Within GGA-PBEsol, pyrite-type magnesium fluoride (remark: without LO-TO splitting) is found to have an ω_max(Γ) of 459 cm⁻¹. Experiment gives MgF2 (rutile, P42/mnm) a highest zone-centre phonon of 511.2 cm⁻¹ (single crystal, 300 K, Raman spectroscopy).
Within r²SCAN, rhombohedral rubidium azide (RbN3) (R-3m, no. 166) (remark: without LO-TO splitting) is found to have an ω_max(Γ) of 2206 cm⁻¹. When RbN3 (I4/mcm) is measured, the highest zone-centre phonon is 2008 cm⁻¹ (infrared).
tetragonal As4Hg2SiSn (I-4, no. 82) (ε_biax = +2% in the (001) plane, all other strains zero) was studied in r²SCAN (remark: without LO-TO splitting), where its ω_max(Γ) equals 343 cm⁻¹.
Within GGA-PBEsol, trigonal Ba2Sb2Sr (P-3m1, no. 164) (remark: without LO-TO splitting) is found to have an ω_max(Γ) of 120 cm⁻¹.
B2 InRh was studied in HSE03 (remark: without LO-TO splitting), where its ω_max(Γ) equals 173 cm⁻¹.
Within r²SCAN, orthorhombic Al4AsP2Sb (Amm2, no. 38) (-0.75% equibiaxial strain in (001)) (remark: without LO-TO splitting) is found to have an ω_max(Γ) of 423 cm⁻¹.
Within r2SCAN+D3(BJ), rhombohedral bismuth(III) telluride (uniaxial strain ε = -3% along [11-20]) (remark: without LO-TO splitting) is found to have an ω_max(Γ) of 149 cm⁻¹. Experiment gives unstrained Bi2Te3 (tetradymite, R-3m) a highest zone-centre phonon of 134 cm⁻¹ (Raman spectroscopy).
Within GGA-PBEsol, orthorhombic AgNi5Sn2 (Amm2, no. 38) (remark: without LO-TO splitting) is found to have an ω_max(Γ) of 252 cm⁻¹.
rhombohedral barium silicofluoride (BaSiF6) (R-3m, no. 166) was studied in HSE (remark: without LO-TO splitting), where its ω_max(Γ) equals 720 cm⁻¹.
Within r²SCAN, cubic La3OY (Pm-3m, no. 221) (under 1.5 GPa pressure) (remark: without LO-TO splitting) is found to have an ω_max(Γ) of 282 cm⁻¹.
Within GGA-PBEsol, rhombohedral Cd4HgS2Se3 (R3m, no. 160) (remark: without LO-TO splitting) is found to have an ω_max(Γ) of 280 cm⁻¹.
HfGeO4 (I41/a) (+2.4% uniaxial strain along [100]) was studied in r²SCAN (remark: without LO-TO splitting), where its ω_max(Γ) equals 789 cm⁻¹.